YInSi<sub>2</sub>O<sub>7</sub> (C2) by DFT-HSE06 => calculated band-gap energy 5.24 eV
Sn<sub>3</sub>Sb<sub>4</sub> (I-43d), pressurized to 20 GPa by DFT-r2SCAN => calculated band-gap energy 0.00 eV
zinc-blende CdSe (F-43m) by DFT-r2SCAN => calculated band-gap energy 1.02 eV [measured: band gap 1.7 eV (zincblende, 300 K)]
Ga<sub>2</sub>AlAs<sub>2</sub>Sb (Imm2), ε_[100] = -0.75%, uniaxial by HSE06@PBE => calculated band-gap energy 1.09 eV
PbZn<sub>4</sub>S<sub>5</sub> (R3m), with the lattice vectors of PbZn<sub>4</sub>Se<sub>5</sub> by DFT-PBEsol => calculated band-gap energy 0.48 eV
rhombohedral BaTiO3 (R3m), -3% biaxial strain in the (0001) plane by GW (G0W0 from PBE) => calculated band-gap energy 3.94 eV [measured: unstrained BaTiO3 (P4mm): band gap 3.25 eV]
Cd<sub>2</sub>BiTaO<sub>6</sub> (R-3), (0001)-plane biaxial strain: -2% by DFT-PBE => calculated band-gap energy 2.16 eV
HfNbC<sub>2</sub> (P4/mmm), (100)-plane biaxial strain: +0.8% by DFT-PBE => calculated band-gap energy 0.00 eV
Ca<sub>2</sub>YTaF<sub>12</sub> (C222), with the lattice vectors of Sr<sub>2</sub>YTaF<sub>12</sub> by DFT-PBEsol => calculated band-gap energy 4.67 eV
alpha-LiGaO<sub>2</sub>, ε_[11-20] = -1.2%, uniaxial by PBE0@PBE => calculated band-gap energy 6.52 eV [measured: LiGaO2 (Pna21): optical gap 5.6 eV (at an unstated temperature, on a sample made by ion exchange)]
InGa3Se3S (P3m1), -2% biaxial strain in the (0001) plane by HSE06@PBE => calculated band-gap energy 1.90 eV
LiMg<sub>14</sub>SbO<sub>16</sub> (P4/mmm) by DFT-PBE => calculated band-gap energy 1.52 eV
TiSnS<sub>4</sub> (Imma), +1.5% equibiaxial strain in (100), other strain components zero by DFT-PBE => calculated band-gap energy 0.00 eV
L12 TiPt3 (Pm-3m), -1.2% biaxial strain in the (001) plane by DFT (LDA) => calculated band-gap energy 0.00 eV
Ba2BiTaO6 (Fm-3m), on the lattice of Pb2BiTaO6 by HSE06@PBE => calculated band-gap energy 3.63 eV [measured: Ba2BiTaO6 (R-3): band gap 3.2 eV (film, 40 nm, optical absorption)]
AsF<sub>5</sub> (I4/m), (001)-plane biaxial strain: +0.5% by rev-vdW-DF2 => calculated band-gap energy 3.38 eV